Calculated properties

InCuSe2 in I-42m / PET-MAD-S 1.6 (machine-learned potential) / elastic constant C44 5.22 GPa / Poisson's ratio (Hill average) 0.316; vs experiment: InCuSe2 (I-42d): Poisson's ratio = 0.35 (polycrystal, 295 K, from pulse-echo speeds of sound)
AuPd4Nb5 in P4/mmm / PET-OMAD-S (machine-learned potential) / elastic constant C44 115.9 GPa / Poisson's ratio (Hill average) 0.309 / longitudinal speed of sound in a polycrystal 5.084 km/s / transverse speed of sound in a polycrystal 2.674 km/s / elastic Debye temperature 353.7 K
Al4CuNi2 in R3m / EAM (force field) (remark: doubtful: it relaxed to a cell whose proportions differ from the given one's by over 8%) / elastic constant C44 32.51 GPa / Poisson's ratio (Hill average) 0.326 / longitudinal speed of sound in a polycrystal 5.167 km/s / transverse speed of sound in a polycrystal 2.628 km/s / elastic Debye temperature 360.2 K
Zn2SiO4 in I-42m / rigid-ion Morse (force field) / elastic constant C44 52.47 GPa / Poisson's ratio (Hill average) 0.382 / longitudinal speed of sound in a polycrystal 5.928 km/s / transverse speed of sound in a polycrystal 2.587 km/s / elastic Debye temperature 376.6 K; vs experiment: Zn2SiO4 (willemite, R-3): Debye temperature = 815 K (298 K, calorimetric, effective value from heat capacity at room temperature)
BiPd5Mg4 in P4/mmm / MACE-MPA-0 (machine-learned potential) / elastic constant C44 38.30 GPa / Poisson's ratio (Hill average) 0.358
CdSnSb2 in I-42d / GGA-PBEsol / elastic constant C44 24.11 GPa / Poisson's ratio (Hill average) 0.314 / longitudinal speed of sound in a polycrystal 3.422 km/s / transverse speed of sound in a polycrystal 1.781 km/s / elastic Debye temperature 182.6 K
Al3Cu2Ni2 in R3m / EAM (force field) (remark: doubtful: it relaxed to a cell whose proportions differ from the given one's by over 8%) / elastic constant C44 29.20 GPa / Poisson's ratio (Hill average) 0.335 / longitudinal speed of sound in a polycrystal 4.484 km/s / transverse speed of sound in a polycrystal 2.235 km/s / elastic Debye temperature 312.0 K
Ta2HfGe2 in P4/mbm / MACE-MPA-0 (machine-learned potential) / elastic constant C44 116.3 GPa / Poisson's ratio (Hill average) 0.300 / longitudinal speed of sound in a polycrystal 4.702 km/s / transverse speed of sound in a polycrystal 2.513 km/s / elastic Debye temperature 323.5 K
Zn2HgSe2Te in P3m1 / MACE-MPA-0 (machine-learned potential) / elastic constant C44 15.70 GPa / Poisson's ratio (Hill average) 0.325 / longitudinal speed of sound in a polycrystal 3.372 km/s / transverse speed of sound in a polycrystal 1.716 km/s / elastic Debye temperature 188.5 K
Ta2TiHfGe2 in I4mm / PET-OMat-S (machine-learned potential) / elastic constant C44 52.27 GPa / Poisson's ratio (Hill average) 0.329
CaMnNiP2 in I-4m2 / MACE-MPA-0 (machine-learned potential) / elastic constant C44 71.02 GPa / Poisson's ratio (Hill average) 0.212 / longitudinal speed of sound in a polycrystal 5.884 km/s / transverse speed of sound in a polycrystal 3.556 km/s / elastic Debye temperature 475.1 K
Zr2Hf3C2N3 in I4mm / SevenNet-0 (machine-learned potential) / elastic constant C44 94.51 GPa / Poisson's ratio (Hill average) 0.289 / longitudinal speed of sound in a polycrystal 6.157 km/s / transverse speed of sound in a polycrystal 3.353 km/s / elastic Debye temperature 482.6 K